According to DFT-PBEsol, C2 Ge1 Si3 (space group P3m1) has a volume of 13 Å³/atom.
At the DFT-PBE level, In1 N7 Sc6 (space group Immm) shows a volume of 12 Å³/atom.
According to DFT-PBE, half-Heusler TaFeSb has a volume of 18 Å³/atom.
According to DFT-PBEsol, Ba1 O9 Sr2 Ti3 (space group Cmmm) has a volume of 12 Å³/atom.
At the Stillinger-Weber (force field) level, CdS (space group P63mc) (-0.5% biaxial strain in the (10-10) plane) shows a volume of 25 Å³/atom. Measurements on unstrained CdS (F-43m) find a volume of 24.81 Å³/atom (diffraction).
According to PET-OMat-S (machine-learned potential), Fe2 Mn1 Ni1 (space group Pmmm) has a volume of 11 Å³/atom.
At the vdW-DF level, Ta2O5 (space group Cmmm) shows a volume of 14 Å³/atom. In the lab, Ta2O5 (Pmmm) shows a volume of 12.73 Å³/atom (diffraction).
At the SevenNet-0 (machine-learned potential) level, F5 O1 Pb2 (space group C2/m) shows a volume of 17 Å³/atom.
At the PBE+D3(BJ) level, Al1 Ga1 N2 (space group P-6m2) shows a volume of 15 Å³/atom.
At the DFT-PBE level, SnSi3O8 (space group C2) shows a volume of 16 Å³/atom.
According to DFT (LDA), Hg1 Se1 Te1 Zn1 (space group Pmm2) has a volume of 27 Å³/atom.
At the MACE-MPA-0 (machine-learned potential) level, As7 Ga7 In1 P1 (space group Cm) shows a volume of 24 Å³/atom.
According to EAM (force field), Ta4Co7Cu (space group C2/m) (+1% biaxial strain in the (100) plane) has a volume of 13 Å³/atom.
At the DFT-PBE level, O8 Ru1 V3 (space group Cmmm) (under uniaxial strain of -1% in the [001] direction) (remark: doubtful) shows a volume of 10 Å³/atom.
According to SevenNet-l3i5 (machine-learned potential), tetragonal WSi2 (space group I4/mmm) has a volume of 14 Å³/atom. In the lab, it shows a volume of 13.48 Å³/atom (diffraction).
At the DFT-PBEsol level, Ba2Si (space group Fm-3m) (+0.75% biaxial strain in the (001) plane) shows a volume of 40 Å³/atom.
At the DFT (r2SCAN) level, SrRu2As2 (space group I4/mmm) shows a volume of 20 Å³/atom.
At the PET-OMAD-S+D3(BJ) (machine-learned potential) level, Ga3 In3 Se5 Te1 (space group Cm) shows a volume of 26 Å³/atom.
At the DFT-PBE level, Au7 Bi3 Pd3 Sn2 (space group P3m1) shows a volume of 23 Å³/atom.
According to PET-OMAD-S (machine-learned potential), C4 Si2 Ta1 Ti1 (space group P3m1) has a volume of 12 Å³/atom.
At the PET-OMat-S (machine-learned potential) level, Pb (space group Fm-3m) shows a volume of 33 Å³/atom. In the lab, Pb (Fm-3m) shows a volume of 30.33 Å³/atom (diffraction).
According to revPBE, Hf1 O6 Si1 Sn1 (space group P2221) (ordered P2221 structure with 0% unlike-atom pairs) has a volume of 21 Å³/atom.
At the DFT-PBEsol level, Mn3O4 (space group I41/amd) (+1% biaxial strain in the (100) plane) (remark: not the ground state) shows a volume of 11 Å³/atom. Measurements on unstrained Mn3O4 (I41/amd) find a volume of 11.25 Å³/atom (295 K, diffraction).
At the DFT-PBEsol level, Ga4 Se7 Sn1 (space group Pc) shows a volume of 26 Å³/atom. Experimentally, Ga4 Se7 Sn1 (Pc) has a volume of 26.25 Å³/atom (293 K, diffraction).
At the PBE+D3(BJ) level, Ga1 In3 S1 Se3 (space group P3m1) shows a volume of 27 Å³/atom.
According to DFT (r2SCAN), C6 Ta4 Ti1 W1 (space group C2/m) ((100) in-plane biaxial strain of -1.2%) has a volume of 11 Å³/atom.
According to DFT-PBE, zinc-blende CuCl (space group F-43m) has a volume of 20 Å³/atom. As measured, it has a volume of 19.90 Å³/atom (diffraction).
At the DFT-PBEsol level, Hf1 S4 Zr1 (space group I-4m2) shows a volume of 23 Å³/atom.
According to rigid-ion Morse (force field), sillimanite (Al2SiO5) (space group Pnma) has a volume of 10 Å³/atom. Measurements on it find a volume of 10.38 Å³/atom (298 K, diffraction).
At the DFT (r2SCAN) level, Ag (space group R-3m) shows a volume of 17 Å³/atom. As measured, Ag (Fm-3m) has a volume of 17.05 Å³/atom (293 K, diffraction).
According to rigid-ion Morse (force field), ideal β-cristobalite GeO2 (space group Fd-3m) (-1% biaxial strain in the (110) plane) has a volume of 21 Å³/atom. Measurements on unstrained GeO2 (P42/mnm) find a volume of 9.21 Å³/atom (diffraction).
According to DFT-PBE, Ni2Ge (space group Pnma) (-1.5% biaxial strain in the (001) plane) has a volume of 12 Å³/atom.